Simulation summary

## Ba₂PbV₆O₁₈ (#21)
HISS results
volume: 15.3 Å³ per atom

## zinc-blende ZnSe (F-43m), -3% uniaxial strain along [001]
r²SCAN results
volume: 22.6 Å³ per atom
experiment: unstrained ZnSe (F-43m): volume 22.55 Å³/atom (diffraction)

## TiCr2 (Fd-3m), +1.12% shear strain between [001] and [110]
GGA-PBEsol results
remark: without LO-TO splitting
highest zone-center phonon: 424 cm⁻¹

## MgHgO2 (R-3m), at 4 GPa
HSE results
calculated band gap: 3.12 eV

## In4AsPSb2 (Cm), +1.2% shear strain between [010] and [100]
vdW-DF3-opt2 results
energy relative to the unstrained cell: 0.245 meV/atom
shear stress: 0.211 GPa

## Zr₃S₅Te (#156), -1.5% uniaxial strain along [11-20]
HSE06+D3(BJ) results
volume: 22.2 Å³ per atom

## LiSr2CuO4 (P4/mmm)
HSE results
volume: 13.1 Å³ per atom

## GaAlAsSb (#156)
r²SCAN results
lattice constant a: 4.163 Å
lattice constant c: 6.880 Å
density: 4.717 g/cm³
mean distance to the nearest neighbour: 2.514 Å
shortest distance from Al to its first shell of neighbours: 2.516 Å
longest distance from Al to its first shell of neighbours: 2.682 Å

## Ca₂SnF₈ (#12), +2.25% shear strain between [010] and [001]
HSE results
calculated band gap: 7.08 eV

## VRh (#65), +4.5% biaxial strain in the (100) plane, other dimensions held
SevenNet-0 (machine-learned potential) results
remark: without LO-TO splitting
highest zone-center phonon: 233 cm⁻¹

## PdNiSn₄ (#123)
WC results
volume: 21.2 Å³ per atom

## CuIn₃P₂S₂ (#115)
r2SCAN+SOC results
formation energy: -0.50 eV per atom

## Ru₂Si (#225)
HISS results
density of states within about 0.2 eV of the Fermi level: 0.772 states/eV per atom
mean Fermi velocity: 6.292 10⁵ m/s

## BAl₄AsSb₄ (#160)
GGA-PBEsol results
lowest optical phonon at the zone centre (negative if imaginary): 35.82 cm⁻¹

## Ti₂Mo₂N₃ (#139)
DFT-LDA results
density of states within about 0.2 eV of the Fermi level: 0.379 states/eV per atom

## AgCdGaSe₃ (#8)
r2SCAN+rVV10 results
volume: 25.8 Å³ per atom